At the PBEsol level, Au4Ag5Sn3 (P3m1) (+1.2% biaxial strain in the (0001) plane) shows a calculated band gap of 0.00 eV.
According to GW (G0W0 from LDA), stishovite (SiO2) (P42/mnm, no. 136) (under uniaxial strain of -3.6% in the [110] direction) has a calculated band gap of 8.30 eV. Experimentally, unstrained SiO2 (P42/mnm) has an optical gap of 8.75 eV (single crystal, 290 K, optical absorption threshold).
According to PBE+D3(BJ), InGa5Al2S8 (P3m1, no. 156) (lattice parameters set to InGa5Al2Se8 values) has a calculated band gap of 0.74 eV.
At the PBE level, Ti (P6/mmm, no. 191) (under biaxial strain of +1% in the (10-10) plane) shows a calculated band gap of 0.00 eV. In experiments on unstrained Ti (P63/mmc), the band gap is 0 eV (a metal, no gap).
At the PBE level, MgZnO2 (R3m, no. 160) shows a calculated band gap of 1.72 eV. Experiment gives MgZnO2 (alloy, P63mc) a band gap of 4.5 eV (film).
At the r2SCAN+SOC level, In4N2PSb (Cm, no. 8) (+2% (001) biaxial strain, out-of-plane dimension fixed) shows a calculated band gap of 0.00 eV.
According to LDA, Cu3Ag3Sn2 (Pmm2, no. 25) has a calculated band gap of 0.00 eV.
At the PBEsol level, Sn3Ge5 (Pm, no. 6) (at 1 gigapascals) shows a calculated band gap of 0.00 eV.
At the PBEsol level, CaF2-type CoSi2 (under biaxial strain of +1.6% in the (001) plane) shows a calculated band gap of 0.00 eV.
According to PBEsol, RuCoAl2 (I4mm, no. 107) has a calculated band gap of 0.00 eV.
At the GFN1-xTB (tight binding) level, 4H-Si (P63/mmc, no. 194) (under biaxial strain of +3% in the (11-20) plane) shows a calculated band gap of 0.42 eV. Experimentally, unstrained Si (phase not stated) has a band gap of 1.12 eV (indirect, intrinsic).
According to PBEsol, TaV2MoO6 (R3, no. 146) (under uniaxial strain of +0.5% in the [0001] direction) has a calculated band gap of 0.00 eV.
At the HSEsol level, GeSi11 (P-4m2, no. 115) (under biaxial strain of +3.6% in the (001) plane) (remark: doubtful: the step to a band edge, which was taken from another method's bands, may not hold here) shows a calculated band gap of 0.48 eV.
According to r2SCAN+rVV10, Nb2O5 (Pmmn, no. 59) has a calculated band gap of 2.71 eV. When Nb2O5 (phase not stated) is measured, the band gap is 3.4 eV (n-type).
According to LAK, MoReS2Te2 (P3m1, no. 156) has a calculated band gap of 0.00 eV.
According to WC, YInB2N4 (R3m, no. 160) has a calculated band gap of 0.00 eV.
According to vdW-DF-cx, CuGaO2 (Cmmm, no. 65) has a calculated band gap of 0.00 eV. In experiments on CuGaO2 (phase not stated), the optical gap is 3.6 eV (direct absorption edge, at F and L points).
According to PW91, Sn2SSe (P4/mmm, no. 123) has a calculated band gap of 0.00 eV.
According to LDA, Cs2PbSnI6 (Pmc21, no. 26) (under biaxial strain of -0.75% in the (001) plane) has a calculated band gap of 1.98 eV. Experiment gives Cs2PbSnI6 (alloy, Pnma) a band gap of 1.35 eV (film, optical absorption onset).
According to HSE06@PBE, AsN (Cmc21, no. 36) has a calculated band gap of 2.14 eV.
According to HSE06@PBE, Sn4S7Se (Pm, no. 6) has a calculated band gap of 1.53 eV.
At the LDA level, low-temperature Mn4Al11 shows a calculated band gap of 0.00 eV.
At the LDA level, ZrTiSn2Te8 (P2/m, no. 10) shows a calculated band gap of 0.00 eV.
At the r2SCAN level, ZrNCl (R-3m, no. 166) shows a calculated band gap of 2.06 eV. Experiment gives it a band gap of 3.0 eV.